First-principles data

Zr3PtAl3Si2 in P-62m was studied in r²SCAN, where its electrons per atom (filled shells, Zr 4d) equals 3.2, its band centre from the Fermi level (filled shells, Zr 4d) equals -2.45 eV, its electrons per atom (filled shells, Pt 5d) equals 9.0, its band centre from the Fermi level (filled shells, Pt 5d) equals -4.84 eV, its electrons per atom (filled shells, Al 3p) equals 2.2 and its band centre from the Fermi level (filled shells, Al 3p) equals -4.15 eV.

CoMnNbHf in F-43m was studied in r²SCAN, where its interband ε2 (3 eV) equals 26 and its interband ε2 (5 eV) equals 11.

C3H6MnN4O4 in Pca2_1 was studied in r²SCAN+rVV10, where its energy above hull equals 175 meV/atom, its cohesive energy equals 4.59 eV/atom and its density equals 2.18 g/cm³.

Within r²SCAN+U, Mg(VO)2(PO4)2·4H2O in I4/m is found to have a volume of 9.7 Å³/atom.

Y6GaS4 in Cmcm was studied in r²SCAN, where its interband ε2 (3 eV) equals 5.2 and its interband ε2 (5 eV) equals 4.2.

Within HSE, KSbPo2 in C2/c is found to have a computed band gap of 0.90 eV.

Pd8Ta in I4/mmm was studied in r²SCAN, where its mean Bader charge (Ta) equals 1.72 e and its mean Bader charge (Pd) equals -0.22 e.

Cr2V2C3 in C2/m was studied in r²SCAN, where its states at the Fermi level equals 0.64 per eV per atom.

Ga5RhSc6 in Cmmm was studied in r²SCAN, where its mean Bader basin volume (Sc) equals 11.7 Å³, its mean Bader basin volume (Rh) equals 26.8 Å³ and its mean Bader basin volume (Ga) equals 24.5 Å³.

PuPdRbTe3 in P2_1/m was studied in r²SCAN+rVV10, where its sizes of spin moments (with spin-orbit coupling, Pu) equals 4.44 μB.

GaRu3Ge2 in P4/mmm was studied in r²SCAN, where its field gradient Vzz (Ga) equals 0.71 ×10²¹ V/m², its field gradient's asymmetry (Ga) equals 0.00, its quadrupole coupling size (Ga) equals 2.92 MHz, its highest NQR line (Ga) equals 1.46 MHz, its field gradient Vzz (Ge) equals -0.28 ×10²¹ V/m² and its field gradient's asymmetry (Ge) equals 0.00.

PtFe2Cr in P4/mmm was studied in r²SCAN (remark: metallic, and in good metals electrons carry most of the heat), where its bulk over shear modulus equals 1.63, its longitudinal sound speed equals 5.32 km/s, its transverse sound speed equals 3.09 km/s, its mean sound speed equals 3.43 km/s, its Debye temperature equals 433 K and its minimum lattice thermal conductivity equals 1.1 W/(m K).

ZnCuAg2Cl6 in P1 was studied in r²SCAN, where its formation energy equals -0.85 eV/atom.

calcium selenate in Cmce was studied in r²SCAN, where its electron mass (along c) equals 0.53 m_e, its electron mass (along a) equals 0.58 m_e and its electron mass (along b) equals 0.67 m_e.

Within r²SCAN, KLi3TiO4 in P-1 is found to have a hole mass (at 17° from [1−10]) of 4.2 m_e, a hole mass (at 25° from [11−1]) of 6.3 m_e and a hole mass (at 9° from [011]) of 9.1 m_e.

sodium bismuth disulfide in R-3m was studied in HSE, where its computed band gap equals 2.12 eV. In the lab, NaBiS2 (alloy, Fm-3m) shows a band gap of 1.4 eV (nanostructure, optical absorption).

Bi2MoSc6 in P-62m was studied in r²SCAN, where its magnetic moment equals 0.00 μB/atom.

Within r²SCAN, Al2Cu2PdFeHf2 in P-4m2 is found to have a shear modulus of 55.4 GPa, a Young's modulus of 148 GPa, a Poisson ratio of 0.34, a density of 9.68 g/cm³, a hydrostatic bulk modulus of 151 GPa and a universal anisotropy index of 0.63.

Within r²SCAN+U+rVV10, Na3Li3MnI8 in R-3m is found to have a mean spins with what they induce (Mn) of 5 μB.

Al6Ni in Cmcm was studied in r²SCAN, where its colour CIELAB (L*) equals 91, its colour CIELAB (a*) equals 1, its colour CIELAB (b*) equals 2 and its colour CIELAB (C*) equals 3.

Within HSE, ordered Mg0.25Cd0.75Te in P-43m is found to have a computed least direct gap of 2.00 eV, a computed band gap with spin-orbit coupling of 1.70 eV and a computed least direct gap with spin-orbit coupling of 1.70 eV.

Within r²SCAN, Ni2LaGe in P6_3/mmc is found to have a volume of 18.1 Å³/atom.

Within r²SCAN, Pt7MgSi2 in I4/mmm is found to have a mean Bader charge (Mg) of 1.67 e, a mean Bader charge (Pt) of -0.72 e and a mean Bader charge (Si) of 1.67 e.

Within r²SCAN, ZnPtLa in Pnma is found to have a field gradient Vzz (La) of -5.06 ×10²¹ V/m², a field gradient's asymmetry (La) of 0.84, a quadrupole coupling size (La) of 25.2 MHz, a highest NQR line (La) of 4.99 MHz, a field gradient Vzz (Zn) of -2.12 ×10²¹ V/m² and a field gradient's asymmetry (Zn) of 0.98.

Within r²SCAN, Y(SeO3)2 in P21/c is found to have a distance to the next valence band of its spin of 0.00 eV.

Within r²SCAN, In2Pd6B in P4/mmm is found to have a permittivity at 633 nm (ε1) of -10 and a permittivity at 633 nm (ε2) of 18.

GdKCs2I6 in Fm-3m was studied in r²SCAN+rVV10, where its highest NQR line (I) equals 44.3 MHz.

Within HSE, RbVF4·2H2O in C2/c is found to have a computed band gap of 3.73 eV.

Within r²SCAN, NaPuP2O8 in C2/m is found to have a volume of 14.4 Å³/atom.

Within r²SCAN, Rh3Ti2Sc in P4/mmm is found to have a unscreened plasma energy of free electrons of 4.22 eV, a least unscreened plasma energy over polarisations of 3.88 eV, a lowest plasmon of 11.56 eV, a sunlight absorbed by an opaque piece of 44 %, a daylight through a 10 nm film of 29 % and a width of hyperbolic range of 0.00 eV.

Ca5MgTe6 in C2/m was studied in r²SCAN+rVV10, where its energy above hull equals 21 meV/atom, its cohesive energy equals 4.08 eV/atom, its density equals 4.42 g/cm³ and its formation energy with spin-orbit coupling equals -1.747 eV/atom.

Within r²SCAN, tetragonal garnet calcium metagermanate is found to have a gap slope with pressure of 45.4 meV/GPa, a computed gap slope with log volume of -5.85 eV, a computed least direct gap slope with log volume of -5.94 eV and a hydrostatic bulk modulus of 129 GPa. In experiments on CaGeO3 (I41/a), the bulk modulus is 124 GPa (garnet).